Simulation summary

Task: estimate the r2SCAN+rVV10 result for C10H9AgF3N3O3S in P-1.
Answer: effective electron mass at 12° to the [110] direction 2.5 m₀ and effective electron mass at 15° to the [1−10] direction 3.7 m₀

Q: What does r²SCAN give for Al11CoY in C2/m?
A: The bare conduction-electron plasma energy E_p is 5.42 eV, the lowest principal unscreened plasma frequency is 4.32 eV, the lowest plasmon energy is 15.84 eV, the −ε_1/ε_2 at 633 nm is 0.56, the solar absorptance α_s (opaque) is 25 % and the visible light transmittance of a 10 nm film is 12 %.

Q: What does r²SCAN give for In2Pd2La in P21/m?
A: The Bader volume averaged over La sites is 23.9 Å3, the Bader volume averaged over Pd sites is 23.5 Å3 and the Bader volume averaged over In sites is 22.0 Å3.

Q: What does r2SCAN + SOC give for Ba3Li2NaH9 in P-3m1?
A: The valence-band spin-splitting energy is 0.00 meV, the valence-band spin-splitting coefficient α is 0.00 eV Å, the SOC-induced conduction-band spin splitting is 0.00 meV and the conduction band spin splitting parameter α_c is 0.00 eV Å.

Q: What does r²SCAN give for Ga2CuPt in P-1?
A: The Bader volume averaged over Pt sites is 21.3 Å3, the Bader volume averaged over Cu sites is 13.0 Å3 and the Bader volume averaged over Ga sites is 13.6 Å3.

Task: estimate the r²SCAN result for La2NaSbO6 in R-3.
Answer: formation energy -2.79 eV atom⁻¹

Q: What does r²SCAN give for AgZnGa6 in C2/m?
A: The mean atoms-in-molecules (AIM) charge on Ag is -0.38 e, the mean atoms-in-molecules (AIM) charge on Zn is -0.14 e and the mean atoms-in-molecules (AIM) charge on Ga is 0.09 e.

Task: estimate the r2SCAN+U result for AgMnO3 in P-1.
Answer: elastic constant C45 14.9 GPa, elastic constant C46 -0.9 GPa and elastic constant C56 -1.5 GPa

Task: estimate the r²SCAN result for RhCaSi in P4/nmm.
Answer: bulk modulus 77 GPa

Q: What does r²SCAN give for MnMoV4 in P4/mmm?
A: The electric field gradient (EFG) V_zz at molybdenum nuclei is -0.87 ×10²¹ V/m², the EFG asymmetry (Mo) is 0.00, the magnitude of C_Q(Mo) is 0.460 MHz, the max. NQR freq. (Mo) is 0.138 MHz, the electric field gradient (EFG) V_zz at manganese nuclei is -2.00 ×10²¹ V/m² and the EFG asymmetry (Mn) is 0.00.

Q: What does r²SCAN give for Ga2Fe6N in P4/mmm?
A: The net magnetization is 0.62 μB per atom.

Q: What does r2SCAN+rVV10 give for CsBiGeTe3 in P21/m?
A: The conduction-band density-of-states effective mass is 0.81 m₀, the N_C (300 K) is 1.8e+19 cm^-3, the CB1–CB2 separation is 0.43 eV, the effective mass (holes) is 0.55 m₀, the DOS effective mass m*_DOS (holes) is 1.6 m₀ and the effective density of states for holes at room temperature is 4.9e+19 cm^-3.

Q: What does r2SCAN shifted to the HSE06 gap give for GaTi4Se4S4 in F-43m?
A: The direct absorption coefficient at 589 nm is 2.1 per μm and the maximum theoretical PV efficiency for a 0.5-micrometer-thick absorber (direct absorption only) is 21.5 %.

Task: estimate the r²SCAN result for rock-salt HgSe in Fm-3m.
Answer: partial DOS of Hg 5d states at E_F per eV and Hg atom 0.11 and partial DOS of Se 4p states at E_F per eV and Se atom 0.95

Task: estimate the r2SCAN+rVV10 result for C3H10BaNO9P3 in P-1.
Answer: electric field gradient (EFG) V_zz at barium nuclei 7.12 ×10²¹ V/m², EFG asymmetry (Ba) 0.61, magnitude of C_Q(Ba) 40.6 MHz, max. NQR freq. (Ba) 21.5 MHz, electric field gradient (EFG) V_zz at nitrogen nuclei -1.98 ×10²¹ V/m² and EFG asymmetry (N) 0.16

Q: What does r²SCAN give for Zr2N in P42/mnm?
A: The density of states at the Fermi level is 0.44 per eV per atom.

Experimentally, RbBe2(BO3)F2 (R32) has an optical gap of 8.18 eV (UV absorption edge).
Task: estimate the HSE06 result for rubidium beryllium borate fluoride in R32.
Answer: computed band-gap energy 7.94 eV

Task: estimate the r²SCAN result for K2Tl(HF2)F4 in P-1.
Answer: energy above the convex hull 52 meV atom⁻¹, cohesive energy per atom 3.51 eV atom⁻¹, density 4.43 g cm⁻³ and energy of formation including the spin-orbit interaction -2.358 eV atom⁻¹

Q: What does r²SCAN give for AlFeHf in P-62m?
A: The computed energy gap including spin-orbit interaction is 0.00 eV.

Q: What does r2SCAN+rVV10 give for CrTa2Te6 in C2/m?
A: The Bader volume averaged over Cr sites is 11.9 Å3, the Bader volume averaged over Ta sites is 15.8 Å3 and the Bader volume averaged over Te sites is 33.5 Å3.

Task: estimate the r2SCAN+rVV10 result for Cs3Bi3SnS8 in R-3m.
Answer: electric field gradient (EFG) V_zz at cesium nuclei -16.5 ×10²¹ V/m², EFG asymmetry (Cs) 0.27, magnitude of C_Q(Cs) 1.37 MHz, max. NQR freq. (Cs) 0.291 MHz, electric field gradient (EFG) V_zz at bismuth nuclei -4.24 ×10²¹ V/m² and EFG asymmetry (Bi) 0.85

Q: What does r²SCAN give for Al2Ni9Cr in P4/mmm?
A: The mean atoms-in-molecules (AIM) charge on Cr is 0.87 e, the mean atoms-in-molecules (AIM) charge on Ni is -0.55 e and the mean atoms-in-molecules (AIM) charge on Al is 2.04 e.

Task: estimate the r2SCAN+U result for MoEuF6 in R-3.
Answer: Bader volume averaged over Eu sites 16.4 Å3, Bader volume averaged over Mo sites 12.2 Å3 and Bader volume averaged over F sites 17.1 Å3

Task: estimate the r²SCAN result for CuSc2La in P4/mmm.
Answer: absorptive part of the interband relative permittivity at 3 eV 6.5 and absorptive part of the interband relative permittivity at 5 eV 7.0

Task: estimate the r²SCAN result for AlBaH5 in Pna21.
Answer: Ba 5p orbital occupancy per atom 6.0, centre of gravity of the occupied Ba 5p states with respect to the top of the valence band -12.35 eV, Al 3p orbital occupancy per atom 2.1, centre of gravity of the occupied Al 3p states with respect to the top of the valence band -3.40 eV, H 1s orbital occupancy per atom 1.3 and centre of gravity of the occupied H 1s states with respect to the top of the valence band -2.74 eV

Q: What does r2SCAN + SOC give for Rb2TlTaS4 in I-4?
A: The valence-band spin-splitting energy is 3 meV and the SOC-induced conduction-band spin splitting is 0.00 meV.

Q: What does r2SCAN+U give for KPuP2O8 in C2/m?
A: The electric field gradient (EFG) V_zz at potassium nuclei is -2.07 ×10²¹ V/m², the EFG asymmetry (K) is 0.01, the magnitude of C_Q(K) is 3.02 MHz, the max. NQR freq. (K) is 1.51 MHz, the electric field gradient (EFG) V_zz at phosphorus nuclei is -5.15 ×10²¹ V/m² and the EFG asymmetry (P) is 0.20.

Q: What does r²SCAN give for PtCo5Sc6 in Cmmm?
A: The worst-axis ρ_0λ is 16.9 ×10⁻¹⁶ Ω m² and the degree of transport spin polarisation is 61 %.

Task: estimate the r²SCAN result for TiHfN in C2/m.
Answer: formation energy -1.38 eV atom⁻¹

Task: estimate the r²SCAN result for Ga2Sr3Si4 in C2/m.
Answer: optical absorption per unit volume of a small spherical particle in water between 400 and 700 nm 9.3 μm²/μm³ and optical absorption per unit volume of a small spherical particle in water between 700 and 1350 nm 3.5 μm²/μm³

Q: What does r2SCAN shifted to the HSE06 gap give for ReRaO4 in I41/a?
A: The long-wavelength refractive index is 1.96, the clamped-ion dielectric permittivity ε(∞) is 3.84, the real refractive index (589 nm) is 2.14, the birefringence in the long-wavelength limit is 0.116, the optical birefringence at 589 nm is 0.094 and the direct absorption edge (α = 1 μm⁻¹) is 2.18 eV.

Q: What does r²SCAN give for Ba7Cu3H17 in P31c?
A: The formation energy is -0.52 eV atom⁻¹.